DFT results

* trigonal In₄Sb₂S₉ in P-3c1: HSE06 hybrid DFT computed band gap 1.5 eV
* orthorhombic NiPd in Cmcm: HSE06 hybrid DFT computed band gap 0.0 eV
* orthorhombic SrPtSi₂ in Cmcm: r2SCAN meta-GGA computed band gap 0.0 eV
* tetragonal Cs₄PaSe₄ in I-42m: HSE06 hybrid DFT computed band gap 2.6 eV
* triclinic NbTeO₅ in P1: r2SCAN meta-GGA computed band gap 2.5 eV
* K2BaPaTe4 in P2/m: HSE06 hybrid DFT computed band gap 2.0 eV
* orthorhombic RbNbV₂O₈ in Pnma: HSE06 hybrid DFT computed band gap 4.0 eV
* monoclinic Cs₂SiTe₂S in C2/m: HSE06 hybrid DFT computed band gap 2.8 eV
* Ag2MgScF7 in Imm2: HSE06 hybrid DFT computed band gap 4.1 eV
* rhombohedral Li₃Sc₃GeS₈ in R-3m: HSE06 hybrid DFT computed band gap 1.0 eV
* AlSiTe3 in P-31m: HSE06 hybrid DFT computed band gap 1.7 eV
* GaPO4 in R-3: HSE06 hybrid DFT computed band gap 6.8 eV [lab value: GaPO4 (P3121): band gap 7.1 eV]